- (0001)-oriented lanthanum fluoride surface (P6₃/mmc), F termination above LaF, from the bulk band edges: HSE06 ionization energy 9.9 eV; vs observed: LaF3 (P-3c1): ionisation energy = 11.7 eV (film, ultraviolet photoemission threshold)
- (112̄0)-oriented Cu₃TeS₃Cl surface (R3m), CuTeSCl termination above Cu, from the bulk band edges: r²SCAN ionization energy 5.5 eV